r2SCAN meta-GGA run on kuksite (O₁₄P₂Pb₃TeZn₃) finished: hydrostatic pressure coefficient of the energy gap = 7.4 meV/GPa, theoretical ∂Eg/∂(ln V) = -0.64 eV, theoretical direct band gap deformation potential ∂Eg,dir/∂ln V = -1.99 eV, incompressibility K = 85.7 GPa
r2SCAN meta-GGA run on strontium nitrate (Sr(NO₃)₂) (Pa-3, No. 205) finished: hydrostatic pressure coefficient of the energy gap = 5.5 meV/GPa, theoretical ∂Eg/∂(ln V) = -0.20 eV, theoretical direct band gap deformation potential ∂Eg,dir/∂ln V = -0.20 eV, incompressibility K = 37.2 GPa [measured: bulk modulus 33.7 GPa (at 293 K)]
r2SCAN meta-GGA run on Hg₂P₄SiSn (I-4, No. 82) finished: hydrostatic pressure coefficient of the energy gap = 87.4 meV/GPa, theoretical ∂Eg/∂(ln V) = -6.48 eV, theoretical direct band gap deformation potential ∂Eg,dir/∂ln V = -6.48 eV, incompressibility K = 74.1 GPa
r2SCAN meta-GGA run on BaMo2O4(PO4)2 (P21/c) finished: hydrostatic pressure coefficient of the energy gap = 54.3 meV/GPa, theoretical ∂Eg/∂(ln V) = -3.17 eV, theoretical direct band gap deformation potential ∂Eg,dir/∂ln V = -2.94 eV, incompressibility K = 58.5 GPa
r2SCAN meta-GGA run on O₃Rb₂Sn₂ (R-3m, No. 166) finished: hydrostatic pressure coefficient of the energy gap = -112 meV/GPa, theoretical ∂Eg/∂(ln V) = 3.02 eV, theoretical direct band gap deformation potential ∂Eg,dir/∂ln V = 3.02 eV, incompressibility K = 26.9 GPa
r2SCAN meta-GGA run on As₃H₂NaO₉ (P-1, No. 2) finished: hydrostatic pressure coefficient of the energy gap = 47.0 meV/GPa, theoretical ∂Eg/∂(ln V) = -1.88 eV, theoretical direct band gap deformation potential ∂Eg,dir/∂ln V = -1.89 eV, incompressibility K = 40.0 GPa
r2SCAN meta-GGA run on Ba₅Cl₂O₉Ru₂ (P6₃/mmc, No. 194) finished: hydrostatic pressure coefficient of the energy gap = -11.8 meV/GPa, theoretical ∂Eg/∂(ln V) = 0.67 eV, theoretical direct band gap deformation potential ∂Eg,dir/∂ln V = 0.64 eV, normalized volume derivative of the magnetic moment, (V/M)(dM/dV) = 0.12, incompressibility K = 56.4 GPa
r2SCAN+rVV10 run on AlGaTe₄Zn (I-4, No. 82) finished: hydrostatic pressure coefficient of the energy gap = -81.5 meV/GPa, theoretical ∂Eg/∂(ln V) = 3.06 eV, incompressibility K = 37.6 GPa
r2SCAN meta-GGA run on potassium hexafluoroaurate (KAuF₆) (R-3m, No. 166) finished: hydrostatic pressure coefficient of the energy gap = -35.9 meV/GPa, theoretical ∂Eg/∂(ln V) = 0.77 eV, theoretical direct band gap deformation potential ∂Eg,dir/∂ln V = 0.61 eV, incompressibility K = 21.4 GPa
r2SCAN+rVV10 run on C₁₆H₁₆I₂O₁₄Zn₂ (C2, No. 5) finished: hydrostatic pressure coefficient of the energy gap = -101 meV/GPa, theoretical ∂Eg/∂(ln V) = 1.76 eV, theoretical direct band gap deformation potential ∂Eg,dir/∂ln V = 1.54 eV, incompressibility K = 17.4 GPa
r2SCAN meta-GGA run on Ba₂CrO₆Pd (P-3m1, No. 164) finished: hydrostatic pressure coefficient of the energy gap = -11.2 meV/GPa, theoretical ∂Eg/∂(ln V) = 1.00 eV, theoretical direct band gap deformation potential ∂Eg,dir/∂ln V = 1.00 eV, normalized volume derivative of the magnetic moment, (V/M)(dM/dV) = 0.09, incompressibility K = 88.8 GPa
r2SCAN meta-GGA run on Ga5P3Te2S (Pmm2) finished: hydrostatic pressure coefficient of the energy gap = 22.0 meV/GPa, theoretical ∂Eg/∂(ln V) = -1.31 eV, incompressibility K = 59.4 GPa
r2SCAN meta-GGA run on Ba₃NaNd₃O₂₀Si₆ (Ama2, No. 40) (remark: 4f levels left out) finished: hydrostatic pressure coefficient of the energy gap = 47.5 meV/GPa, theoretical ∂Eg/∂(ln V) = -4.37 eV, theoretical direct band gap deformation potential ∂Eg,dir/∂ln V = -4.17 eV, incompressibility K = 92.0 GPa
r2SCAN+rVV10 run on AgBaSb (P6₃/mmc, No. 194) finished: hydrostatic pressure coefficient of the energy gap = -22.9 meV/GPa, theoretical ∂Eg/∂(ln V) = 1.00 eV, incompressibility K = 43.6 GPa
r2SCAN+rVV10 run on C₁₆H₁₂CuN₄O₄ (C2/c, No. 15) finished: hydrostatic pressure coefficient of the energy gap = 16.1 meV/GPa, theoretical ∂Eg/∂(ln V) = -0.18 eV, theoretical direct band gap deformation potential ∂Eg,dir/∂ln V = -0.18 eV, incompressibility K = 11.2 GPa
r2SCAN meta-GGA run on beta-AlCaF₆Na finished: hydrostatic pressure coefficient of the energy gap = 81.0 meV/GPa, theoretical ∂Eg/∂(ln V) = -5.30 eV, theoretical direct band gap deformation potential ∂Eg,dir/∂ln V = -5.69 eV, incompressibility K = 65.4 GPa